First-principles data

## Fe3CoPdNi intermetallic (Cm), (010) surface, 5.4 Å thick film
r²SCAN results
computed band gap: 0.0 eV

## yttrium indium nitride (Y3In2N5) (R-3m), substitutional lead on the indium site (Pb(In)), 1 in every 6 substituted
GGA-PBEsol results
net spin magnetization integrated over the cell: 0.939 μ_B
maximum local spin moment: 0.183 μ_B

## Ba1 Ge1 Li2 S4 (I-42m), neutral barium-site vacancy (V(Ba)), 32 atoms per supercell
r²SCAN results
mean radial shift ⟨Δr⟩ of the defect's first neighbours (negative if inward): 0.028 angstrom
maximum atomic displacement in the host lattice: 0.154 angstrom

## ordered Ga0.5Al0.5P (R3m), neutral phosphorus-site vacancy (V(P)) (next to 1 Al and 3 Ga), 32 atoms per supercell
r²SCAN results
mean radial shift ⟨Δr⟩ of the defect's first neighbours (negative if inward): -0.117 angstrom
maximum atomic displacement in the host lattice: 0.271 angstrom

## ordered Si1.5Ge0.5C (I-4m2)
GGA-PBE results
a-axis length: 3.282 angstrom
c: 14.92 angstrom
density: 3.739 g/cm^3
mean NN distance: 2.002 angstrom
shortest interatomic distance d_min: 1.933 angstrom

## indium gallium zinc oxide (InGaZnO4) (R3m), neutral gallium-site vacancy (V(Ga)), 28 atoms per supercell
GGA-PBE results
computed maximum bandgap in the neighbourhood of the Fermi energy: 1.488 eV
computed energy of the lowest unoccupied state relative to the highest occupied state: 0.000 eV
measured: undoped InGaZnO4 (R-3m): band gap 3.27 eV (powder, optical gap)

## molybdenum nickel silicide (MoNiSi) (F-43m)
GGA-PBEsol results
a-axis length: 5.538 angstrom

## 1T-HfS2, two-dimensional (2D) nanosheet, 1 ML
LAK results
electron affinity χ: 4.9 eV

## lanthanum ruthenium phosphide (LaRu2P2) (I4/mmm)
GGA-PBEsol results
ΔH_f: -1.1 eV per atom

## ordered InSe0.5S0.5 (P63mc), two-dimensional (2D) nanosheet, 2 layers thick
HSE06@PBE results
computed band gap: 1.9 eV

## ZrAl3 intermetallic (C2/m), substitutional indium on the aluminum site (In(Al)) (site 2 of 3), 1 in every 24 substituted
GGA-PBE results
D(E) averaged from about 0.4 eV below to about 0.4 eV above E_F: 0.264 states/eV per atom

## Cu2Cd5 (P63/mmc), neutral Cu vacancy (12-fold site), 28-atom cell, Cd-rich
r²SCAN results
remark: doubtful: it includes the strain energy of another functional's geometry
energy of formation: 0.5 eV

## cubic BaZrO3, substitutional iron on the zirconium site (Fe(Zr)), 1 in every 8 substituted
SCAN results
remark: doubtful: the moment doesn't fit the electron count, so bands are partly filled on this k-mesh
net spin magnetization integrated over the cell: 2.175 μ_B
maximum local spin moment: 1.950 μ_B

## RbLuSe2 (R-3m), Ba substituting for Rb, 1 in 7
GGA-PBEsol results
remark: doubtful
net spin magnetization integrated over the cell: 0.165 μ_B
maximum local spin moment: 0.005 μ_B

## tantalum oxide (Ta2O5) (Cmmm), (110) surface, 14.9 Å thick film
HSE06@PBE results
ionization potential (IP): 7.7 eV

## (10-10) C1 N1 Nb2 surface (P-3m1), 7.8 Å thick film
GGA-PBEsol results
D(E) averaged from about 0.2 eV below to about 0.2 eV above E_F: 0.482 states/eV per atom

## (10-10) δ′-NbN surface, 10.3 Å thick film
LDA results
remark: doubtful: it includes the strain energy of another functional's geometry
surface energy: 2.8 J/m2

## (110) rock-salt MgS surface, 7.3 Å thick film
GGA-PBEsol results
mean NN distance: 2.453 angstrom
film thickness (nucleus to nucleus): 5.691 angstrom
shortest interatomic distance d_min: 2.430 angstrom

## quartz (SiO2) (P3221), (0001) surface, 10.9 Å thick film
r²SCAN results
ionization potential (IP): 8.7 eV
measured: SiO2 (amorphous): ionisation energy 9.4 eV

## (100) Au1 P1 S4 surface (I-4), 16.4 Å thick film
r²SCAN results
electron affinity χ: 5.6 eV

## (010) Cd2 S1 Se2 Zn1 surface (Cm), 4.2 Å thick film
HSE06@PBE results
electron affinity χ: 3.5 eV

## indium gallium antimonide (In2GaSb3) (P3m1), substitutional lead on the indium site (Pb(In)) (site 1 of 2), 1 in every 8 substituted
GGA-PBE results
remark: doubtful: it includes the strain energy of another functional's geometry
substitution energy E_sub: 0.7 eV

## Hf2PSeSCl, sheet
PET-OMAD-S (machine-learned potential) results
ΔE_mix vs. isostructural 2D Hf2PS2Cl and 2D Hf2PSe2Cl: -0.633 meV/atom

## manganese zinc sulfide (MnZnS2), film, in (110) orientation,, ~7 Å thick ({100} of the parent cubic lattice), outermost Mn replaced by Sn
GGA-PBE results
remark: doubtful
DOS spin polarization near E_F: 47.31 %